Calculated properties

Task: estimate the PBEsol result for AgCu2AsSO3 (space group #8).
Answer: theoretical electronic band gap 0.00 eV

Task: estimate the GW (G0W0 from LDA) result for CuAu-ordered GaP0.5As0.5.
Answer: theoretical electronic band gap 1.58 eV
Experiment gives GaP0.5As0.5 (alloy, F-43m) a band gap of 2.05 eV.

Q: What does HSE06 give for MoPd (space group #51) (+4.5% biaxial strain in the (100) plane)?
A: The theoretical electronic band gap is 0.00 eV.

Task: estimate the HSE06 result for Ag3Ni2F7 (space group #139) (at 16 GPa).
Answer: theoretical electronic band gap 2.87 eV

Task: estimate the HSE06 result for Y3PSb2 (space group P-3m1) (+1.5% biaxial strain in the (0001) plane, other dimensions held).
Answer: theoretical electronic band gap 0.00 eV

Task: estimate the HSE06 result for In2Al3As3Sb2 (space group #44) (+1.5% biaxial strain in the (001) plane).
Answer: theoretical electronic band gap 1.02 eV

Task: estimate the r²SCAN result for Ti8Fe6IrPt (space group #139) (-1% biaxial strain in the (110) plane).
Answer: theoretical electronic band gap 0.00 eV

Q: What does PBEsol give for Ba2OsP2 (space group #139)?
A: The theoretical electronic band gap is 0.00 eV.

Task: estimate the DD-PBE0 result for ordered Cd0.75Zn0.25Se (space group #160).
Answer: theoretical electronic band gap 1.53 eV

Q: What does HSE06 give for Ta3Os (space group #223)?
A: The theoretical electronic band gap is 0.00 eV.

Task: estimate the r2SCAN+rVV10 result for YSc4InN6 (space group #156).
Answer: theoretical electronic band gap 0.75 eV

Task: estimate the HSE06 result for CaCoNiPb2 (space group #131).
Answer: theoretical electronic band gap 0.00 eV

Task: estimate the HSE06 result for ordered Ga0.4Sc0.6N (space group #139) (on the lattice of Ga2Al3N5).
Answer: theoretical electronic band gap 0.96 eV

Task: estimate the HSE06 result for YGe2 (space group #141) (+2% biaxial strain in the (001) plane, other dimensions held).
Answer: theoretical electronic band gap 0.00 eV
Measurements on unstrained YGe2 (Cc (tetragonal), I41/amd) find a band gap of 0 eV (a metal, no gap).

Q: What does MS1 give for NbSiC2 (space group Pmc21)?
A: The theoretical electronic band gap is 0.00 eV.

Task: estimate the r²SCAN result for ordered Sr0.75Ca0.25Se (space group #221) (+3.38% shear strain between [110] and [001]).
Answer: theoretical electronic band gap 2.57 eV

Task: estimate the PBEsol+DMFT result for MgMn3SSe3 (space group #156) (on the lattice of MgZn3SSe3).
Answer: theoretical electronic band gap 2.52 eV

Q: What does HSE06 give for CsNaVF2Br4 (space group #119)?
A: The theoretical electronic band gap is 2.59 eV.

Task: estimate the HSE06 result for LaIrSn2 (space group Cmcm).
Answer: theoretical electronic band gap 0.00 eV

Q: What does LDA give for Ag2CrO2 (space group P-3m1) (spins parallel)?
A: The theoretical electronic band gap is 0.00 eV.

Task: estimate the HSE06 result for Hg3ZnS2Se2 (space group Cmm2) (-3% uniaxial strain along [100]).
Answer: theoretical electronic band gap 0.58 eV

Task: estimate the HSEsol result for ordered Zr3Ga0.5Al0.5 (space group #187).
Answer: theoretical electronic band gap 0.00 eV

Q: What does HISS give for BaMgO2 (space group P4/mmm)?
A: The theoretical electronic band gap is 2.31 eV.

Q: What does PBEsol give for SrCdF4 (space group #63) (on the lattice of SrCaF4)?
A: The theoretical electronic band gap is 3.56 eV.

Task: estimate the HSE06 result for CsLiTeSe (space group #156).
Answer: theoretical electronic band gap 1.03 eV

Q: What does rev-vdW-DF2 give for RuNiCu (space group #44) (at 10 GPa)?
A: The theoretical electronic band gap is 0.00 eV.

Task: estimate the HSE06 result for SrCuSeF (space group #129).
Answer: theoretical electronic band gap 2.43 eV
Measurements on SrCuSeF (P4/nmm) find an optical gap of 2.8 eV (at an unstated temperature, by optical transmission, on a film).

Task: estimate the rSCAN result for Co3Mo2Al (space group P4/mmm).
Answer: theoretical electronic band gap 0.00 eV

Q: What does HSE06 give for InAl3STe5 (space group Cm) (at 3 GPa)?
A: The theoretical electronic band gap is 1.11 eV.

Q: What does rev-vdW-DF2 give for ZrTaMo2S8 (space group #25) (+1% biaxial strain in the (010) plane)?
A: The theoretical electronic band gap is 0.00 eV.

Q: What does HSE06 give for Au2AgSn (space group #123)?
A: The theoretical electronic band gap is 0.00 eV.

Task: estimate the HSE06 result for Re3Pt12Ni (space group #123).
Answer: theoretical electronic band gap 0.00 eV